{"formula": "Mg2Fe2SnSb", "sg": "#62", "xc": "PBE", "unit-cell parameter a [angstrom]": 6.722, "unit-cell parameter b [angstrom]": 4.456, "c lattice constant [angstrom]": 15.23}
{"formula": "SnPtS4", "sg": "#10", "xc": "PBE+D3(BJ)", "formation energy [eV per atom]": -0.52}
{"formula": "KSn2Cl5", "sg": "#140", "case": "at 1 GPa", "xc": "PBE", "lowest zone-centre optic mode frequency (negative when imaginary) [cm⁻¹]": 31.90, "average high-frequency dielectric constant": 4.212, "static refractive index n(0) averaged over directions": 2.052, "double refraction (ne − no)": -0.305}
{"formula": "hexagonal CdSe", "measured": "density = 5.6738 g/cm³ (wurtzite, 298 K, X-ray density), a = 6.05 Å", "xc": "PBE", "D_calc [g/cc]": 5.340, "average distance from each atom to its closest neighbor [angstrom]": 2.682, "unit-cell parameter a [angstrom]": 4.383, "c lattice constant [angstrom]": 7.154, "average of the 4 shortest interatomic distances from the Cd site [angstrom]": 2.684}
{"formula": "MoSn2", "sg": "#180", "xc": "LDA", "formation energy [eV per atom]": 0.14}
{"formula": "YAH (YAlO3)", "case": "+1.5% biaxial strain in the (11-20) plane", "measured": "unstrained YAlO3 (P63/mmc): volume = 12.34 Å³/atom (diffraction)", "xc": "vdW-DF-C09", "atomic volume [Å3/atom]": 12.0}
{"formula": "LiBiHf2O6", "sg": "#12", "case": "-1.6% biaxial strain in the (001) plane", "xc": "HSE06@PBE", "computed minimum direct band gap [eV]": 4.202}
{"formula": "L10 NiFe", "measured": "Fe0.5Ni0.5 (alloy, Fm-3m): ordered moment = 2.54 μB (single crystal, for Fe, 300 K, disordered, neutron scattering)", "xc": "PBEsol", "N(E) within ~0.2 eV of EF [states/eV per atom]": 0.642, "spin polarisation in the vicinity of the Fermi level [%]": -45.72, "maximum site-projected spin moment [μB]": 2.627}
{"formula": "CoNiIn2", "sg": "#123", "case": "+2% biaxial strain in the (100) plane", "xc": "r2SCAN", "remark": "doubtful", "atomic volume [Å3/atom]": 15.5}
{"formula": "ZnGeN2", "sg": "R-3m", "case": "+1.5% biaxial strain in the (10-10) plane", "xc": "LDA", "remark": "doubtful", "mh* (harmonic average over directions) [m0]": 0.616}
{"formula": "Fe3SSe2", "sg": "#194", "xc": "PBEsol", "remark": "doubtful", "N(E) within ~0.4 eV of EF [states/eV per atom]": 0.943, "spin polarisation in the vicinity of the Fermi level [%]": -3.81, "maximum site-projected spin moment [μB]": 1.285}
{"formula": "rock-salt KCl", "sg": "Fm-3m", "measured": "Poisson's ratio = 0.28 (rock salt, 298 K, Hill average from single-crystal elastic constants, ultrasonic pulse), longitudinal speed of sound = 3.92 km/s (298 K), transverse speed of sound = 2.187 km/s (rock salt, 295 K, Hill average from single-crystal elastic constants, ultrasonic pulse), Debye temperature = 235 K (cubic)", "xc": "PBE", "Poisson's ratio (Voigt–Reuss–Hill average)": 0.262, "longitudinal acoustic velocity (polycrystalline average) [km s⁻¹]": 3.873, "transverse sound velocity vt of the polycrystalline aggregate [km s⁻¹]": 2.201, "elastic Debye temperature θD [K]": 228.3}
{"formula": "tetragonal ZrO2", "measured": "ZrO2 (phase not stated): formation enthalpy = -1101.3 kJ/mol (298 K)", "xc": "WC", "formation energy [eV per atom]": -3.70}
{"formula": "spinel MgGa2O4", "sg": "Fd-3m", "case": "-2% biaxial strain in the (001) plane", "measured": "unstrained MgGa2O4 (spinel, Fd-3m): static permittivity = 11.7", "xc": "PBEsol", "static εr": 9.9}
{"formula": "HfMn6Sn6", "sg": "#191", "case": "-1.5% biaxial strain in the (0001) plane", "xc": "PBE", "atomic volume [Å3/atom]": 17.0}
{"formula": "N-phase NaNbO3", "case": "+1.5% uniaxial strain along [0001], other dimensions held", "xc": "PBE", "remark": "doubtful", "mh* (harmonic average over directions) [m0]": 2.722}
{"formula": "BaSrTi2O6", "sg": "#123", "xc": "LDA", "atomic volume [Å3/atom]": 11.9}
{"formula": "3R-MoSe2", "measured": "MoSe2 (R3m): optical gap = 1.54 eV (nanostructure, 1 layer, photoluminescence)", "xc": "HSE06@PBE", "computed E_gap [eV]": 1.31}
{"formula": "In2GaAlO6", "sg": "#146", "case": "-4.5% biaxial strain in the (0001) plane", "xc": "PBEsol", "remark": "doubtful", "mh* (harmonic average over directions) [m0]": 1.822}
{"formula": "Cd2ZrHfO6", "sg": "#123", "xc": "PBEsol", "remark": "doubtful", "N(E) within ~0.2 eV of EF [states/eV per atom]": 0.075}
{"formula": "TiAlN2", "sg": "#59", "xc": "PBEsol", "D_calc [g/cc]": 4.826, "average distance from each atom to its closest neighbor [angstrom]": 2.026, "unit-cell parameter a [angstrom]": 2.908, "unit-cell parameter b [angstrom]": 4.110, "c lattice constant [angstrom]": 5.923, "average of the 6 shortest interatomic distances from the Ti site [angstrom]": 2.109}
{"formula": "Ga3PAs2", "sg": "#156", "xc": "PET-OMAD-S (machine-learned potential)", "stiffness matrix element C44 [GPa]": 33.17, "Poisson's ratio (Voigt–Reuss–Hill average)": 0.264, "hardness (Vickers, empirical estimate) [GPa]": 5.788, "longitudinal acoustic velocity (polycrystalline average) [km s⁻¹]": 4.915, "transverse sound velocity vt of the polycrystalline aggregate [km s⁻¹]": 2.783, "elastic Debye temperature θD [K]": 329.8}
{"formula": "SnGeO4", "sg": "#166", "xc": "PBEsol", "formation energy [eV per atom]": -1.41}
{"formula": "Sr3Ni2O5", "sg": "#71", "xc": "vdW-DF2", "magnetization M [μB per atom]": 0.09}